At the r2SCAN meta-GGA level, Au$_4$Bi$_6$C$_9$Zr$_{12}$ (P$\bar{3}$) shows a volume per atom of 18.5 Å³/atom. At the r2SCAN+rVV10 level, O$_3$RhSm (P2$_1$/m) (remark: 4f levels left out) shows a calculated band-gap energy of 0.86 eV. At the r2SCANh level, Cd$_{15}$Ge$_{16}$N$_{32}$Pb (P1) shows a formation energy per atom of -0.08 eV per atom. According to r2SCAN+rVV10, the ThZr$_2$ (11$\bar{2}$0) surface (P6/mmm) has a work function of 3.82 eV. According to r2SCAN+U, GaO$_8$RhV$_2$ (C2/m) has a modulus of elasticity in shear of 60 GPa and a Young's modulus of 153 GPa. According to r2SCAN meta-GGA, Mg$_2$Ni$_3$Si (P4$_1$32) has a modulus of elasticity in shear of 72 GPa and a Young's modulus of 184 GPa. According to r2SCAN meta-GGA, a neutral yttrium vacancy (V$_{Y}$) in As$_3$Ni$_2$RhY$_3$ (Cmcm) (Y-rich conditions) has a ΔE$_f$ of 4.53 eV. At the r2SCAN meta-GGA level, K2W2O7 (P21/c) shows an area-averaged γ of the equilibrium crystal shape (ECS) of 0.38 J m-2, an area fraction of the dominant facet family in the Wulff shape of 51 %, an equilibrium morphology flatness of 2.28, an elongation of the Wulff shape of 1.19, a particle sphericity from the Wulff construction of 0.80 and a ΔE$_f$ (5 nm particle) of -2.344 eV per atom. According to r2SCAN+D4, Li2H3IO6 (Cm) has a formation energy per atom of -1.15 eV per atom. At the r2SCAN meta-GGA level, Na$_3$Ni$_2$O$_6$ (C2/m) shows a calculated band-gap energy of 0.00 eV. At the HSE06 hybrid DFT level, Mg$_3$V$_2$O$_8$ (magnesium orthovanadate) (P4$_3$32) shows a formation energy per atom of -2.67 eV per atom. At the HSE06 hybrid DFT level, AlBaKTe$_3$ (Pnma) shows a calculated E$_g$ (direct) of 1.84 eV and a calculated E$_g$^SOC of 1.72 eV. At the HSE06 hybrid DFT level, HfKNO (P4/nmm) shows a calculated E$_g$ (direct) of 3.35 eV. According to r2SCAN meta-GGA, SrZr2CN2 (P-3m1) has a modulus of elasticity in shear of 132 GPa and a Young's modulus of 319 GPa. According to r2SCAN meta-GGA, the (001) facet of SrO$_2$ (strontium peroxide) (I4/mmm) has a surface energy of 0.32 J m-2. According to r2SCAN meta-GGA, CoSb$_4$Sc$_4$ (P$\bar{4}$3m) (remark: with spin-orbit coupling) has a formation energy with respect to competing phases of 71 meV atom⁻¹. According to r2SCAN meta-GGA, PdPt$_5$ (P$\bar{3}$m1) (remark: the magnetic order is undecided) has a maximum on-site magnetic moment of 0.29 μB, a spontaneous magnetization of 0.21 T, an absolute DOS spin polarization at E$_F$ of 25 % and a lowest energy among non-FM spin configurations, referenced to FM of 1 meV per magnetic atom. At the r2SCAN meta-GGA level, B$_2$C$_2$Ta$_3$ (P$\bar{6}$m2) (rich: C) shows a surface energy of the most stable facet and termination in the C-rich limit of 2.87 J m-2 and a work function Φ for the most stable facet and termination at the C-rich limit of 6.14 eV. According to r2SCAN meta-GGA, BaLi$_2$O$_7$Ta$_2$ (I4/mmm) has a volume per atom of 12.0 Å³/atom. At the r2SCAN+rVV10 level, Cd$_2$F$_6$Ta (P$\bar{1}$) shows a net spin moment of 0.00 μ_B/atom. According to r2SCAN meta-GGA, Ni$_6$SnW (Pmmn) has a bulk modulus B$_0$ of 219 GPa. According to evGW0, Ag$_2$O$_{11}$Ta$_4$ (R$\bar{3}$c) has a calculated band-gap energy of 4.60 eV. In experiments on Ag2O11Ta4 (R-3c), the band gap is 3.9 eV (powder). According to r2SCAN meta-GGA, Ge$_6$Ir$_7$Mg$_4$ (Im$\bar{3}$m) has a ρ$_{calc}$ of 11.77 g/cm^3, a formation energy with respect to competing phases of -23 meV atom⁻¹, a cohesive energy E$_c$ of 5.18 eV per atom and a Fermi-level density of states of 0.40 per eV per atom. According to r2SCAN meta-GGA, CePd6Rh (No. 123) has a volume per atom of 16.1 Å³/atom. At the r2SCAN meta-GGA level, Sc2MnCo3 (R-3m) shows a formation energy per atom of -0.28 eV per atom. At the r2SCAN+rVV10 level, GaNOZn (R3m) shows a volume per atom of 11.5 Å³/atom. According to r2SCAN meta-GGA, Os4ZnAl6Si (P21) has a volume per atom of 13.6 Å³/atom. According to r2SCAN meta-GGA, the NiRuSbTe$_3$ (001) surface (P2$_1$) has a work function of 4.86 eV. According to r2SCAN+rVV10, CsGa$_2$LiSe$_2$Te$_2$ (P2) has a ρ$_{calc}$ of 4.36 g/cm^3, a formation energy with respect to competing phases of 111 meV atom⁻¹ and a cohesive energy E$_c$ of 3.22 eV per atom. At the r2SCAN meta-GGA level, the (110) surface of Sc2Fe2RuAl (Cmcm) shows a surface energy of 1.71 J m-2. According to mBJ, Cu$_3$LiSiTe$_4$ (P$\bar{4}$3m) has a calculated TB-mBJ bandgap of 0.00 eV. According to HSE06 hybrid DFT, CoCsGaO$_6$Ru (C222$_1$) has a calculated E$_g$ (direct) of 2.56 eV.